First-principles data

Compound	Space group	Case	measured	Theory	Remark	Result
Ag6Cd3Sb4Se9S3	No. 146	-	-	r2SCAN meta-GGA	-	ΔHf -0.34 eV atom⁻¹
V2Mn5Co2Al3	Immm	(100) surface	-	r2SCAN meta-GGA	-	surface formation energy 2.21 J m-2
BeB6C	C2/m	-	-	r2SCAN meta-GGA	-	compression modulus 238 GPa
wurtzite BeTe	No. 186	-	BeTe (F-43m): highest zone-centre phonon 461 cm⁻¹ (film, Raman scattering)	r2SCAN meta-GGA	without LO-TO splitting	ω_max(Γ) 501 cm^-1
CsFeAl2F9	No. 15	(010)-oriented surface	-	r2SCAN meta-GGA	-	ionisation energy 3.57 eV
Cd2Te3O8	C2/c	(112) surface	-	r2SCAN meta-GGA	-	surface formation energy 0.41 J m-2
Dy11Mn12C18	No. 217	-	-	r2SCAN+DMFT at 600 K with a fixed double counting	-	relative resistivity variation (assumed scattering rate 1/τ → 0.1/τ) 38 %; DMFT power factor in the paramagnetic state at 600 K 0.0 μW/(cm K²); paramagnetic DMFT electronic thermal conductivity at 600 K 5.6 W m⁻¹ K⁻¹
NaYMgF6	P3	temperature: 300	-	Boltzmann equation in PET-MAD, on a structure that the potential relaxed and DFT didn't	-	κC/(κP + κC) at 300 K (phonon BTE, ML potential) 22.00 %; relative contribution of four-phonon processes to the scattering of heat-carrying modes at 300 K, from the Boltzmann transport equation with a machine-learned potential 12.0 %; phonon mean free path at which the normalized cumulative κL reaches 0.5 (BTE with an MLFF, T = 300 K) 7.6 nm; κL along a at 300 K (MLIP, BTE) 2.44 W m⁻¹ K⁻¹; κ_lat along the b axis at 300 K from the phonon Boltzmann equation with a machine-learned potential 2.44 W m⁻¹ K⁻¹; lattice thermal conductivity along [001] at 300 K obtained by solving the BTE with MLIP force constants 2.46 W m⁻¹ K⁻¹
K3NaGa4O8	No. 4	-	-	r2SCAN meta-GGA	-	ΔHf -2.02 eV atom⁻¹
Pt2TiO6	No. 10	(201)-oriented surface	-	r2SCAN meta-GGA	may be polar	surface formation energy 0.64 J m-2
HfCo8	I4/mmm	-	-	r2SCAN meta-GGA	-	atomic volume 11.7 A^3/atom
Mn5Fe2	No. 65	double counting: fixed, bands: r2scan, kelvin: 600	-	r2SCAN+DMFT at 600 K with a fixed double counting, paramagnetic, with an assumed rate for phonons	-	dc resistivity ρ at T = 600 K (DMFT) 102 micro-ohm cm; thermoelectric power calculated within DMFT at 600 K -7 μV K⁻¹
Sr2In3GaAs4	No. 156	(11-20)-oriented surface	-	r2SCAN meta-GGA	-	surface formation energy 0.76 J m-2
IrPt3Ag4As	No. 38	-	-	r2SCAN+rVV10	-	net magnetic moment μ 0.00 μ_B/atom
Li3NiIr5Zn	No. 8	(40-1)-oriented surface, no spin	-	DFT (PBEsol)	-	surface formation energy 1.99 J m-2
ZnHf2Zr3Ta2O16	No. 1	element: Zn	-	r2SCAN, harmonic	-	square root of the one-axis MSD of zinc atoms at 298 K calculated with the r²SCAN functional 0.088 Å
CdCN2	P63/mmc	-	-	r2SCAN+D4	-	density 4.85 g/cc; energy relative to competing phases 8 meV per atom
MoTc4BeSi2	No. 140	(001)-oriented surface	-	r2SCAN meta-GGA	-	work function φ 4.43 eV
HfW6O14	No. 143	-	-	r2SCAN+U	-	ΔHf -2.15 eV atom⁻¹
cubic SrVO3	Pm-3m	-	-	DFT (PBEsol)	the magnetic order is undecided	largest atom-resolved magnetic moment 0.14 μB; saturation magnetization 0.04 T; magnitude of the spin polarization at the Fermi level 7 %; FM stabilisation energy against the most favourable competing order 2 meV per magnetic atom
LaAlN2	No. 19	-	-	DFT (PBEsol)	-	net magnetic moment μ 0.00 μ_B/atom
BeAsP	P41212	-	-	HSE06 hybrid DFT	-	calculated minimum vertical gap between the valence and conduction bands 2.07 eV; density 3.56 g/cc; energy relative to competing phases 27 meV per atom
Sr3Mg3Mn2Pt4O18	No. 12	-	-	r2SCAN meta-GGA	the magnetic order is undecided	largest atom-resolved magnetic moment 2.63 μB; saturation magnetization 0.17 T; FM stabilisation energy against the most favourable competing order -1 meV per magnetic atom
Ti4Be2C5	P-3m1	-	-	r2SCAN meta-GGA	-	r2SCAN resistivity of a square wire of width 8 nm at 300 K 35.8 micro-ohm cm
AuCu3-type YSn3	No. 221	(111)-oriented surface	-	r2SCAN meta-GGA	-	surface formation energy 0.44 J m-2
CsAu2Zn	No. 166	(10-14)-oriented surface	-	r2SCAN meta-GGA	-	work function φ 2.89 eV
ThSn2N	P4/nmm	-	-	r2SCAN+rVV10, harmonic	-	lowest Γ-point optical phonon frequency (r2SCAN, negative if imaginary) 24 cm^-1; highest zone-centre mode frequency from r²SCAN, neglecting LO–TO splitting 496 cm^-1; r2SCAN minimum phonon frequency ω_min over cell-doubling modes (< 0 if imaginary) 15 cm^-1; frequency of the leading phonon instability in r²SCAN (negative, 0 if no mode is unstable) 0 cm^-1; phonon cutoff frequency from r2SCAN 616 cm^-1; centre of gravity of the r²SCAN vibrational density of states 185 cm^-1
FeSeS	No. 31	-	-	DD-r2SCANH with spin-orbit coupling	-	calculated band gap 1.47 eV
ε-Bi2O3	No. 56	(110)-oriented surface	-	r2SCAN+rVV10	-	ionisation energy 5.29 eV
HgSe	No. 63	-	HgSe (F-43m): density 8.38 g/cm³	r2SCAN+D4	-	density 7.82 g/cc
SrCa6Pd3O12	P2/c	(11-1) surface	-	r2SCAN meta-GGA	-	ionisation energy 3.84 eV
α-KrF2	No. 139	(101)-oriented surface	-	r2SCAN+rVV10	-	surface formation energy 0.16 J m-2